1. Ta3Nb2CrN6 (space group P3, No. 143): PBE (remark: doubtful: it includes the strain energy of another functional's geometry) mixing energy relative to TaNbN2 and TaCrN2 in the P-6 structure 47.41 meV per atom
2. Ba2SnPbTi4O12 (space group Amm2, No. 38): rSCAN (remark: doubtful: it includes the strain energy of another functional's geometry) formation energy from the elements -2.99 eV per atom
3. GeSi4 (space group C2): AM05 (remark: doubtful: it includes the strain energy of another functional's geometry) formation energy from the elements 0.01 eV per atom
4. Nb4Zn3Al6Si3 (space group Pmm2, No. 25): PBE formation energy from the elements -0.32 eV per atom
5. wurtzite BP (space group P63mc), (11-20) surface, 8.0 Å film: PBE IP 5.66 eV
6. zinc-blende GaBi (space group F-43m, No. 216), (110) surface, 13.4 Å thick film: r2SCAN IP 4.10 eV
7. In4As3Sb (space group P3m1): PBE volume per atom 31.3 Å3/atom
8. Au8PbGe3 (space group P-4m2): r2SCAN volume per atom 20.5 Å3/atom
9. HfTa2C3 (space group Immm, No. 71): PET-MAD-S 1.6 (machine-learned potential) bulk modulus B 246 GPa
10. Ta2TiC3 (space group P-3m1), (10-10) surface, 10.8 Å film: r2SCAN (remark: doubtful: it includes the strain energy of another functional's geometry) surface energy σ 3.93 J/m²
11. YB2C2 (space group P4/mbm, No. 127), (101) surface, 5.8 Å thick film: PBEsol mean nearest-neighbour distance 1.683 Å, film thickness measured between the outermost atomic centers 4.895 Å, minimum distance between any two atoms 1.496 Å
12. Si3C2Ge (space group I-4m2), (100) surface, 9.8 Å film: revPBE+D3(BJ) work function 4.32 eV
13. Ru2CoCuAl8 (space group P4/mmm): LDA mean density of states in a window of roughly ±0.4 eV centred on EF 0.391 states/eV per atom
14. ordered Mg0.5Zn0.5O (space group P3m1, No. 156), Cu incorporated on the Mg sublattice (Cu_Mg) (site 1 of 3), sublattice concentration 1/9: HSEsol calculated HOMO-LUMO gap 2.729 eV, net spin magnetic moment per cell 1 μB, maximum atom-resolved spin moment 0.779 μB
15. K2PdCl4 (space group P4/mmm), Bi substituting for Pd, 1 in 4: PET-OMat-S (machine-learned potential) energy of substitution -0.48 eV
16. InBi (space group P4/nmm, No. 129), (100) surface, 14.9 Å thick film: LDA mean density of states in a window of roughly ±0.2 eV centred on EF 0.446 states/eV per atom
17. NaAgCl2 (space group P4/mmm, No. 123), (110) surface, 11.0 Å thick film: HSE06@PBE electron affinity (EA) 3.20 eV
18. CdZn5O6 (space group P3m1, No. 156), neutral interstitial Li atom (Li_i), 36-atom cell, μi = μi(pure element): r2SCAN energy of formation -0.29 eV
19. ordered Hf0.5Zr0.5Ge (space group Pmmn, No. 59), (100) surface, 6.0 Å thick film: optB88-vdW mean density of states in a window of roughly ±0.2 eV centred on EF 0.750 states/eV per atom
20. Cd6S4TeSe (space group C222, No. 21): r2SCAN calculated VBM–CBM gap 1.15 eV
21. ThOSe (space group P4/nmm, No. 129), (100) surface, 10.0 Å thick film: HSE06 calculated VBM–CBM gap 2.32 eV; vs expt.: bulk ThOSe (P4/nmm): band gap = 1.65 eV (single crystal, single-crystal optical absorption)
22. Nb3CN2 (space group P-6m2, No. 187), neutral Nb vacancy (V_Nb) (next to 6 N), 24-atom cell, μi = μi(pure element): PBEsol energy of formation 4.34 eV
23. L10 CoPt (space group P4/mmm, No. 123), (110) surface, 7.6 Å thick film: PBE surface energy σ 2.17 J/m²
24. BiSbSTe2 (space group R3m, No. 160): PET-OMAD-S+D3(BJ) (machine-learned potential) VRH shear modulus G 21.80 GPa, Young's modulus (Voigt–Reuss–Hill average) 56.68 GPa, second-order elastic constant C11 80.48 GPa, second-order elastic constant C12 30.74 GPa, second-order elastic constant C13 37.31 GPa, second-order elastic constant C33 56.69 GPa
25. Co2P (space group Pnma): MACE-MPA-0 (machine-learned potential) volume per atom 10.6 Å3/atom; vs expt.: volume = 10.92 Å³/atom (diffraction)
26. ordered WGe0.75Si1.25 (space group Pm, No. 6), neutral W vacancy (V_W) (site 4 of 4), 24-atom cell, μi = μi(pure element): PBE (remark: doubtful: it includes the strain energy of another functional's geometry) energy of formation 1.96 eV
27. In3Ga2P4As (space group Cm), neutral As-on-P antisite (site 4 of 4), 30-atom cell, from the pure elements: PBE+D3(BJ) (remark: doubtful: it includes the strain energy of another functional's geometry) energy of formation 0.00 eV
28. HfTaTe4 (space group P-3m1, No. 164), neutral Ta vacancy (V_Ta), 24-atom cell, μi = μi(pure element): LDA (remark: doubtful: it includes the strain energy of another functional's geometry) energy of formation 1.54 eV
29. Zn4Se2STe (space group Pm), neutral S interstitial, 32-atom cell, from the pure elements: PET-OMAD-S+D3(BJ) (machine-learned potential) energy of formation 1.17 eV
30. ZnTe (space group F-43m), (110) surface, 13.0 Å film: PBE0@PBE electron affinity (EA) 2.74 eV; vs expt.: ZnTe (F-43m): electron affinity = 3.5 eV (approximate value)
31. TiPtSi2 (space group Pmn2_1, No. 31), (100) surface, 7.1 Å thick film: PET-OMAD-S (machine-learned potential) surface energy σ 1.36 J/m²
32. ordered Ta0.5Nb0.5Se4 (space group P422, No. 89): PBEsol unit cell dimension a 5.885 Å, c-axis length 6.356 Å, crystal density 6.832 g cm⁻³, mean nearest-neighbour distance 2.558 Å, mean interatomic distance between niobium and its 8 nearest neighbouring atoms 2.663 Å